Calculated properties

TiVSi4 (F222) (-3.6% biaxial strain in the (100) plane) was studied in GGA-PBE, where its lattice constant a equals 4.756 angstrom, its lattice constant b equals 7.833 angstrom, its c-axis lattice parameter equals 8.157 angstrom, its crystallographic density Dx equals 4.615 g/cm³, its average nearest-neighbor distance equals 2.444 angstrom and its shortest center-to-vertex distance in the Ti coordination polyhedron equals 2.452 angstrom.
yttrium oxide (No. 114) ((110) biaxial strain, ε = +1.6%) was studied in r²SCAN, where its lattice constant a equals 7.786 angstrom, its c-axis lattice parameter equals 6.000 angstrom, its crystallographic density Dx equals 4.125 g/cm³, its average nearest-neighbor distance equals 2.172 angstrom, its shortest center-to-vertex distance in the Y coordination polyhedron equals 2.155 angstrom and its maximum first-shell bond length around yttrium equals 2.352 angstrom. When unstrained Y2O3 (Ia-3) is measured, the density is 5.01 g/cm³ (theoretical density).
In6AlAs5Sb2 (No. 8) (+0.5% [010] uniaxial strain) was studied in GGA-PBEsol, where its lattice constant a equals 14.45 angstrom, its lattice constant b equals 4.372 angstrom, its c-axis lattice parameter equals 12.99 angstrom, its crystallographic density Dx equals 5.424 g/cm³, its average nearest-neighbor distance equals 2.617 angstrom and its shortest center-to-vertex distance in the Sb coordination polyhedron equals 2.670 angstrom.
Ti5Al2C3 MAX phase was studied in GGA-PBEsol, where its lattice constant a equals 3.045 angstrom, its c-axis lattice parameter equals 48.21 angstrom, its crystallographic density Dx equals 4.237 g/cm³, its average nearest-neighbor distance equals 2.242 angstrom, its shortest center-to-vertex distance in the C coordination polyhedron equals 2.057 angstrom and its maximum first-shell bond length around carbon equals 2.175 angstrom. Experimentally, it has a = 3.064, c = 48.23 Å (powder, X-ray diffraction).
Sr2Co5B4 (No. 69) was studied in GGA-PBE, where its lattice constant a equals 5.215 angstrom, its lattice constant b equals 9.760 angstrom and its c-axis lattice parameter equals 10.56 angstrom.
Within GGA-PBE, FeB-type hafnium monosilicide ((001) biaxial strain, ε = -2%) is found to have a lattice constant a of 6.759 angstrom, a lattice constant b of 3.716 angstrom, a c-axis lattice parameter of 5.303 angstrom, a crystallographic density Dx of 10.30 g/cm³, an average nearest-neighbor distance of 2.555 angstrom and a shortest center-to-vertex distance in the Si coordination polyhedron of 2.439 angstrom. Experimentally, HfSi (Pnma) has a = 6.889, b = 3.772, c = 5.223 Å (diffraction, on the paper's own axes). Experimentally, unstrained HfSi (FeB type, Pnma) has a density of 10.27 g/cm³.
Within GGA-PBE, rutile zinc fluoride (No. 136) is found to have a lattice constant a of 4.801 angstrom, a c-axis lattice parameter of 3.175 angstrom, a crystallographic density Dx of 4.691 g/cm³ and an average nearest-neighbor distance of 2.067 angstrom. In the lab, ZnF2 (P42/mnm) shows a = 4.72, c = 3.14 Å (rutile) and a density of 4.95 g/cm³ (rutile, 296 K, X-ray density).
AsPN2Cl4 (No. 8) (+3% [010] uniaxial strain) was studied in PBE+D3(BJ), where its lattice constant a equals 6.681 angstrom, its lattice constant b equals 11.84 angstrom, its c-axis lattice parameter equals 4.960 angstrom, its crystallographic density Dx equals 2.334 g/cm³, its average nearest-neighbor distance equals 1.861 angstrom and its shortest center-to-vertex distance in the As coordination polyhedron equals 1.743 angstrom.
Within r²SCAN, actinium dihydride (No. 225) (-1.5% [111] uniaxial strain) is found to have a lattice constant a of 5.900 angstrom, a crystallographic density Dx of 7.409 g/cm³, an average nearest-neighbor distance of 2.542 angstrom, a shortest center-to-vertex distance in the Ac coordination polyhedron of 2.542 angstrom, a maximum first-shell bond length around actinium of 2.559 angstrom and a mean transverse normal strain of 0.257 %. When unstrained AcH2 (fcc, Fm-3m) is measured, a = 5.67 Å and the density is 8.35 g/cm³.
Within GGA-PBE, BaSrHf2O6 (No. 121) ((110) biaxial strain, ε = +2%) is found to have a lattice constant a of 5.898 angstrom, a c-axis lattice parameter of 8.568 angstrom, a crystallographic density Dx of 7.557 g/cm³, an average nearest-neighbor distance of 2.239 angstrom, a shortest center-to-vertex distance in the Hf coordination polyhedron of 2.083 angstrom and a maximum first-shell bond length around hafnium of 2.156 angstrom.
Within GGA-PBE, NbIrGe (No. 62) ((001) biaxial strain, ε = +1.5%) is found to have a lattice constant a of 6.599 angstrom, a lattice constant b of 3.982 angstrom, a c-axis lattice parameter of 7.374 angstrom, a crystallographic density Dx of 12.26 g/cm³, an average nearest-neighbor distance of 2.551 angstrom and a shortest center-to-vertex distance in the Ge coordination polyhedron of 2.469 angstrom. When NbIrGe (Pnma) is measured, a = 6.455, b = 3.892, c = 7.411 Å (diffraction, on the paper's own axes).
Within rev-vdW-DF2, HfSSe (No. 164) (at 2 GPa) is found to have a lattice constant a of 3.636 angstrom, a c-axis lattice parameter of 11.62 angstrom, a crystallographic density Dx of 7.224 g/cm³ and an average nearest-neighbor distance of 2.596 angstrom. As measured, HfSSe (CdI2 type, P-3m1) at ambient pressure has a = 3.694 Å.
ThIr2Si2 (No. 129) was studied in r²SCAN, where its lattice constant a equals 4.177 angstrom, its c-axis lattice parameter equals 9.932 angstrom, its crystallographic density Dx equals 12.89 g/cm³, its average nearest-neighbor distance equals 2.582 angstrom, its shortest center-to-vertex distance in the Si coordination polyhedron equals 2.421 angstrom and its maximum first-shell bond length around silicon equals 2.455 angstrom.
Within GGA-PBE, In2SeS (Pmn21) (at 4 GPa) is found to have a lattice constant a of 4.032 angstrom, a lattice constant b of 4.241 angstrom, a c-axis lattice parameter of 10.95 angstrom, a crystallographic density Dx of 6.041 g/cm³, an average nearest-neighbor distance of 2.580 angstrom and a shortest center-to-vertex distance in the S coordination polyhedron of 2.532 angstrom.
Within GGA-PBEsol, IrCu5 (No. 166) (at 1.5 GPa) is found to have a lattice constant a of 4.287 angstrom, a c-axis lattice parameter of 14.50 angstrom, a crystallographic density Dx of 11.01 g/cm³, an average nearest-neighbor distance of 2.376 angstrom, a shortest center-to-vertex distance in the Cu coordination polyhedron of 2.340 angstrom and a maximum first-shell bond length around copper of 2.532 angstrom.
Within GGA-PBEsol, InAl5N6 (No. 156) (at 10 GPa) is found to have a lattice constant a of 3.124 angstrom, a c-axis lattice parameter of 15.21 angstrom, a crystallographic density Dx of 4.313 g/cm³, an average nearest-neighbor distance of 1.879 angstrom, a shortest center-to-vertex distance in the N coordination polyhedron of 1.847 angstrom and a maximum first-shell bond length around nitrogen of 2.034 angstrom.
SnSi2CGe2 (Imm2) was studied in GGA-PBEsol, where its lattice constant a equals 3.616 angstrom, its lattice constant b equals 3.837 angstrom, its c-axis lattice parameter equals 16.45 angstrom, its crystallographic density Dx equals 4.835 g/cm³, its average nearest-neighbor distance equals 2.226 angstrom and its shortest center-to-vertex distance in the Si coordination polyhedron equals 2.030 angstrom.
Ta5Ge3 (No. 140) ((001) biaxial strain, ε = +3.6%) was studied in GGA-PBEsol, where its lattice constant a equals 6.839 angstrom, its c-axis lattice parameter equals 11.63 angstrom, its crystallographic density Dx equals 13.71 g/cm³, its average nearest-neighbor distance equals 2.668 angstrom, its shortest center-to-vertex distance in the Ge coordination polyhedron equals 2.647 angstrom and its maximum first-shell bond length around germanium equals 2.907 angstrom. When unstrained Ta5Ge3 (α, I4/mcm) is measured, a = 6.599, c = 12.01 Å.
TiMoRu6 (P-6m2) (+1.6% biaxial strain in the (11-20) plane) was studied in GGA-PBEsol, where its lattice constant a equals 5.494 angstrom, its c-axis lattice parameter equals 4.356 angstrom, its crystallographic density Dx equals 11.11 g/cm³, its average nearest-neighbor distance equals 2.661 angstrom, its shortest center-to-vertex distance in the Ti coordination polyhedron equals 2.653 angstrom and its maximum first-shell bond length around titanium equals 2.774 angstrom.
Within GGA-PBE, AlVC2 (No. 156) ((0001) biaxial strain, ε = -1%) is found to have a lattice constant a of 3.345 angstrom, a c-axis lattice parameter of 9.309 angstrom, a crystallographic density Dx of 3.752 g/cm³, an average nearest-neighbor distance of 1.926 angstrom, a shortest center-to-vertex distance in the Al coordination polyhedron of 1.941 angstrom and a maximum first-shell bond length around aluminum of 2.140 angstrom.
Within GGA-PBEsol, PbGe7 (P3m1) (at 2 GPa) is found to have a lattice constant a of 4.053 angstrom, a c-axis lattice parameter of 13.52 angstrom, a crystallographic density Dx of 6.177 g/cm³, an average nearest-neighbor distance of 2.469 angstrom, a shortest center-to-vertex distance in the Pb coordination polyhedron of 2.619 angstrom and a maximum first-shell bond length around lead of 2.681 angstrom.
Within GGA-PBE, Pt2NiGe2 (Amm2) (+0.5% uniaxial strain along [100]) is found to have a lattice constant a of 7.539 angstrom, a lattice constant b of 3.457 angstrom, a c-axis lattice parameter of 11.94 angstrom, a crystallographic density Dx of 12.68 g/cm³, an average nearest-neighbor distance of 2.503 angstrom and a shortest center-to-vertex distance in the Ge coordination polyhedron of 2.457 angstrom.
Ru2Co2PtAl5 (No. 99) (-2.4% [001] uniaxial strain) was studied in GGA-PBE, where its lattice constant a equals 3.007 angstrom, its c-axis lattice parameter equals 14.28 angstrom, its crystallographic density Dx equals 8.357 g/cm³, its average nearest-neighbor distance equals 2.534 angstrom, its shortest center-to-vertex distance in the Pt coordination polyhedron equals 2.626 angstrom and its maximum first-shell bond length around platinum equals 3.007 angstrom.
beta-diplatinum silicide (at 5 GPa) was studied in GGA-PBEsol, where its lattice constant a equals 6.456 angstrom, its c-axis lattice parameter equals 3.509 angstrom, its crystallographic density Dx equals 16.45 g/cm³ and its average nearest-neighbor distance equals 2.415 angstrom. As measured, Pt2Si (β, Fe2P type, P-62m) at ambient pressure has a = 6.54, c = 3.606 Å and a density of 16.271 g/cm³ (X-ray density).
Within GGA-PBE, InAgO (P-42m) is found to have a lattice constant a of 5.236 angstrom, a c-axis lattice parameter of 9.220 angstrom, a crystallographic density Dx of 6.271 g/cm³ and an average nearest-neighbor distance of 2.168 angstrom.
Within GGA-PBE, MnRuCo2Pt2Ni2 (No. 123) ((001) biaxial strain, ε = -2.4%) is found to have a lattice constant a of 3.689 angstrom, a c-axis lattice parameter of 14.85 angstrom, a crystallographic density Dx of 12.85 g/cm³, an average nearest-neighbor distance of 2.532 angstrom, a shortest center-to-vertex distance in the Ru coordination polyhedron of 2.467 angstrom and a maximum first-shell bond length around ruthenium of 2.761 angstrom.
Within GGA-PBEsol, In4P3As (Cm) (+1% biaxial strain in the (010) plane) is found to have a lattice constant a of 14.05 angstrom, a lattice constant b of 4.168 angstrom, a c-axis lattice parameter of 7.333 angstrom, a crystallographic density Dx of 4.927 g/cm³, an average nearest-neighbor distance of 2.567 angstrom and a shortest center-to-vertex distance in the In coordination polyhedron of 2.553 angstrom.
Within DFT-LDA, Fe3Co3Si2 (No. 160) ((0001) biaxial strain, ε = +0.5%) is found to have a lattice constant a of 3.899 angstrom, a c-axis lattice parameter of 18.96 angstrom, a crystallographic density Dx of 7.993 g/cm³, an average nearest-neighbor distance of 2.366 angstrom, a shortest center-to-vertex distance in the Co coordination polyhedron of 2.356 angstrom and a maximum first-shell bond length around cobalt of 2.399 angstrom.
Within GGA-PBE, K4NaCl5 (R-3m) (+1.2% biaxial strain in the (0001) plane) is found to have a lattice constant a of 4.459 angstrom, a c-axis lattice parameter of 53.72 angstrom, a crystallographic density Dx of 1.921 g/cm³, an average nearest-neighbor distance of 3.119 angstrom, a shortest center-to-vertex distance in the K coordination polyhedron of 3.176 angstrom and a maximum first-shell bond length around potassium of 3.177 angstrom.
Within GGA-PBE, Zn3STe2 (No. 8) is found to have a lattice constant a of 7.253 angstrom, a lattice constant b of 12.57 angstrom, a c-axis lattice parameter of 7.253 angstrom, a crystallographic density Dx of 5.145 g/cm³, an average nearest-neighbor distance of 2.484 angstrom and a β (conventional cell) of 109.3 degrees.
Sr3ZrSn2O9 (Cmmm) (+2% biaxial strain in the (010) plane) was studied in GGA-PBEsol, where its lattice constant a equals 5.885 angstrom, its lattice constant b equals 17.07 angstrom, its c-axis lattice parameter equals 4.184 angstrom, its crystallographic density Dx equals 5.812 g/cm³, its average nearest-neighbor distance equals 2.202 angstrom and its shortest center-to-vertex distance in the Sr coordination polyhedron equals 2.775 angstrom.
Within GGA-PBE, YNi3Ga2 (No. 191) is found to have a lattice constant a of 8.912 angstrom and a c-axis lattice parameter of 3.934 angstrom. Measurements on it find a = 8.7, c = 4.115 Å (diffraction).